crystal, space group, system, experiment, functional, result
Cs2GeSbAs, #12, -, -, DD-r2SCANH with spin-orbit coupling, theoretical band gap 1.6 eV
silicon carbide, #187, -, SiC (R3m): volume 10.36 Å³/atom (diffraction), r2SCAN+rVV10, volume 10 Å³ per atom
Laves phase KBi2, -, -, -, r2SCAN meta-GGA, volume 36 Å³ per atom
Ba2Pd4Sb2S, #164, "wavelength: 633, thickness: 10", -, GGA-PBEsol, mean absorption of a small sphere in water from 700 to 1350 nm 7.7 μm² per μm³; mean ε2 of the transitions between bands from 800 to 2500 nm 21.5
SrZn4Al, #65, -, -, "r2SCAN, for the best-conducting or the mean polarisation", energy of the lowest plasmon for the best-conducting or the mean polarisation 12.07 eV
CaRh3B2, #191, -, -, r2SCAN meta-GGA, logarithmic mean energy of the phonons that couple in r2SCAN 26.0 meV; product of λ and the phonons' mean square energy in r2SCAN 208 meV²; thermodynamic critical field at 0 K 0 mT
KPd3In2, P6/mmm, -, -, GGA-PBEsol, volume 21 Å³ per atom
TiNb2Ge2, #127, -, -, r2SCAN meta-GGA, net magnetic moment 0.0 μB per atom